DFT results

| crystal | space group | case | theory | remark | result | lab value |
|---|---|---|---|---|---|---|
| CaSbNO$_{2}$ | I4/mcm, tetragonal | - | sX-LDA | - | electron effective mass m* 0.27 m0 | - |
| InAl3BP5 | R3m | - | DFT-PBEsol | - | formation enthalpy -0.26 eV atom⁻¹ | - |
| LaAgSeSO$_{8}$ | P3m1, trigonal | - | TM | doubtful: it includes the strain energy of another functional's geometry | formation enthalpy -1.54 eV atom⁻¹ | - |
| Sc$_{2}$InSe | R$\bar{3}$m, rhombohedral | - | OFR2 | doubtful: it includes the strain energy of another functional's geometry | formation enthalpy -1.07 eV atom⁻¹ | - |
| In2GeS | Pmn21 | at 3 GPa | sX-LDA | - | calculated VBM–CBM gap 0.00 eV | - |
| ZrNbO$_{4}$ | R$\bar{3}$m, rhombohedral | - | optB86b-vdW | - | average volume per atom 10.6 Å^3/atom | - |
| Ta$_{3}$W$_{2}$Nb | Cmmm, orthorhombic | - | PET-OMat-S (machine-learned potential) | without LO-TO splitting | top zone-centre optical mode 210 cm-1 | - |
| C$_{2}$N$_{2}$Se$_{3}$ | Pnma, orthorhombic | at 2 GPa | r2SCAN+D3(BJ) | - | unit cell dimension a 9.624 Å; b-axis lattice constant 12.95 Å; unit-cell edge length c 4.244 Å; density 3.629 g/cm3; ⟨d$_{NN}$⟩ 1.521 Å; shortest center-to-vertex distance in the Se coordination polyhedron 1.828 Å | C2N2Se3 (Pnma): a = 10.054, b = 13.332, c = 4.454 Å (125 K, diffraction, on the paper's own axes) |